MACE-MPA-0 (machine-learned potential) run on cubic HgTe [F-43m], uniaxial strain ε = -1.6% along [110] finished: cell volume per atom = 37 Å^3/atom [lab value: unstrained HgTe (F-43m): volume = 34.01 Å³/atom (diffraction)]
r2SCAN run on Fe2Rb3F7 [I4/mmm] finished: net magnetization = 0.0 Bohr magnetons per atom
PBEsol run on RuFe [P4/nmm] finished: DOS within ~0.2 eV of E_F = 1.034 states/eV per atom, DOS spin polarization near E_F = 0.08 %, highest spin magnetic moment among all atomic sites = 2.368 μB
PBE run on ordered Ge0.125Si0.875 [R3] finished: ΔH_f = 0.2 eV/atom
PBE run on SnHf3S8 [P-4m2] finished: cell volume per atom = 21 Å^3/atom
PBEsol run on Cu4In3AlO8 [P2/m] (remark: doubtful) finished: harmonic average of the effective mass of holes over crystal directions = 3.162 m₀
PBEsol run on cubic TiSrO3 (remark: doubtful) finished: harmonic average of the effective mass of holes over crystal directions = 1.141 m₀
rev-vdW-DF2 run on AlCrO2Cl2 [Pmm2], uniaxial strain ε = +1.5% along [010] (remark: doubtful) finished: CBM effective mass = 1.33 m₀
PBEsol run on GaAlIn4As2Sb4 [Cm], (010)-plane biaxial strain: +1% finished: strain energy E_s = 1.769 meV per atom, mean biaxial stress (tension positive) = 0.939 GPa
PBEsol run on ordered Hf0.25Zr0.25Ti0.5O2 [Pm] finished: harmonic average of the effective mass of holes over crystal directions = 4.149 m₀
rev-vdW-DF2 run on tetradymite-type Sb2SeTe2 finished: cell volume per atom = 31 Å^3/atom [lab value: volume = 30.32 Å³/atom (302 K, diffraction)]
r2SCAN+rVV10 run on HfNb3N4 [Pmm2] finished: DOS within ~0.4 eV of E_F = 0.309 states/eV per atom
rev-vdW-DF2 run on MoO2 [Pnnm], at the lattice parameters of MnO2 finished: DOS within ~0.2 eV of E_F = 0.604 states/eV per atom
rev-vdW-DF2 run on PdAs2S6 [C2/m] finished: mass density = 4.182 g/cm³, mean nearest-neighbour distance = 2.286 Å, cell parameter a = 10.68 Å, lattice constant b = 3.590 Å, lattice parameter c = 9.655 Å, angle β between the conventional lattice vectors a and c = 105.7 deg
MACE-MPA-0 (machine-learned potential) run on CrCoSi2 [P21], +2.25% shear deformation between [001] and [010] finished: strain energy E_s = 1.883 meV per atom, shear stress τ = 2.314 GPa
GW (G₀W₀@PBE) run on ordered Sc0.75Al0.25N [C2/m] finished: calculated band gap E_g = 1.2 eV
PET-OMat-S (machine-learned potential) run on ordered PtGe0.25Si0.75 [Cm], +2.25% shear deformation between [100] and [001] finished: strain energy E_s = 2.287 meV per atom, shear stress τ = 2.020 GPa
PET-MAD-S 1.6 (machine-learned potential) run on SrLi2GeS4 [I-42m], (001)-plane biaxial strain: +0.8% finished: strain energy E_s = 0.672 meV per atom, mean biaxial stress (tension positive) = 0.638 GPa
PBE run on Pb2TiBeSr [P4/nmm] (remark: doubtful) finished: net magnetization = 0.3 Bohr magnetons per atom
PBEsol run on GaSnCu6 [Pmm2] finished: cell parameter a = 4.240 Å, lattice constant b = 5.339 Å, lattice parameter c = 4.577 Å, mass density = 9.129 g/cm³, mean nearest-neighbour distance = 2.566 Å
PBE run on ordered CdSe0.25Te0.75 [Cm] finished: calculated band gap E_g = 0.4 eV
PBE run on ordered Ga0.5Al0.5As [C222], (010)-plane biaxial strain: +3%, cell clamped out of plane finished: mean nearest-neighbour distance = 2.536 Å, shortest center-to-vertex distance in the As coordination polyhedron = 2.532 Å, longest As–X distance (X = first-shell neighbor) = 2.549 Å
MACE-MPA-0 (machine-learned potential) run on Zn3Cs2N2O [P6/mmm] finished: elastic stiffness constant C11 = 45.42 GPa, elastic stiffness constant C12 = 61.93 GPa, elastic stiffness constant C13 = 0.14 GPa, elastic stiffness constant C33 = 42.23 GPa, elastic stiffness constant C44 = -4.76 GPa
LDA run on NaInO [P4/mmm], (001)-plane biaxial strain: +2.4% finished: cell volume per atom = 17 Å^3/atom
SevenNet-0 (machine-learned potential) run on GaInNAs [R3m] finished: bulk elastic modulus = 70 GPa
MACE-MPA-0 (machine-learned potential) run on Fe3MnB4 [Pm] finished: cell volume per atom = 8 Å^3/atom
PBE run on BaCaAl7Ga [P2], +2% biaxial strain in the (010) plane finished: (010) out-of-plane strain = -1.662 %
rVV10 run on L12 AgCu3, (001)-plane biaxial strain: +2% finished: average Fermi velocity = 8.565 10⁵ m/s
r2SCAN run on Al6NiCoRu [P3m1], at the lattice parameters of RuCoNiSi6 finished: DOS within ~0.2 eV of E_F = 0.414 states/eV per atom
PBE run on AlMg3 [Pm-3m] finished: cell volume per atom = 21 Å^3/atom
PBEsol run on WSnLi6S8 [P-42m] (remark: doubtful: the gap is so narrow that the bands may be crossed or inverted) finished: calculated min. direct gap = 0.313 eV
PBE+D3(BJ) run on 1T'-TaTe2, uniaxial strain ε = -4.5% along [100] finished: longest Ta–X distance (X = first-shell neighbor) = 2.891 Å, average lateral strain = 1.127 %